DFT results

At the r2SCAN meta-GGA level, Nb2Fe3Co (P63/mmc) shows a density of 8.40 g/cm^3, a decomposition energy (negative if stable) of 52 meV atom⁻¹, a cohesive energy (E_coh) of 5.31 eV atom⁻¹ and a DOS(E_F) of 1.12 per eV per atom.
According to r2SCAN meta-GGA, langasite-type Pb3Mn3(TeO6)(PO4)2 has an energy lowering from the most stable collinear to a spiral spin structure of 0.3 meV per magnetic atom.
In the lab, TlBiS2 (R-3m) shows a bulk modulus of 37.65 GPa (powder, equation of state under pressure). At the r2SCAN meta-GGA level, TlBiS2 (#166) shows an incompressibility of 46 GPa.
According to r2SCAN meta-GGA, K2Na2Gd4Nb2O13 (#15) has a modulus of rigidity of 47 GPa and a Young's modulus of elasticity of 122 GPa.
According to r2SCAN meta-GGA, Ba2(BO3)Br (#164) has an incompressibility of 48 GPa.
According to r2SCAN meta-GGA, Sr3Ta2O7 (#139) has a density of 7.31 g/cm^3, a decomposition energy (negative if stable) of 78 meV atom⁻¹, a cohesive energy (E_coh) of 6.53 eV atom⁻¹ and a DOS(E_F) of 0.20 per eV per atom.
According to r2SCAN meta-GGA, Cd2ZnSe2S (Cmc21) has a total magnetic moment per atom of 0.00 Bohr magnetons per atom.
According to r2SCAN meta-GGA, CaBO2(OH) (P21/c) has a formation energy from the elements of -2.58 eV atom⁻¹.
At the r2SCAN+U level, kusachiite (Bi2CuO4) shows a modulus of rigidity of 28 GPa and a Young's modulus of elasticity of 72 GPa.
At the r2SCAN meta-GGA level, the (211) surface of Sm3Au3Bi4 (#220) (remark: may be polar) shows an E_surf of 0.84 J/m².
According to HSE06 hybrid DFT, BiInS2 (#11) has a computed energy gap of 0.00 eV.
At the diffusion Monte Carlo on cohesion (with LDA's fixed nodes) level, O3-NaScO2 shows a cohesive energy E_coh from diffusion quantum Monte Carlo of 5.80 eV atom⁻¹.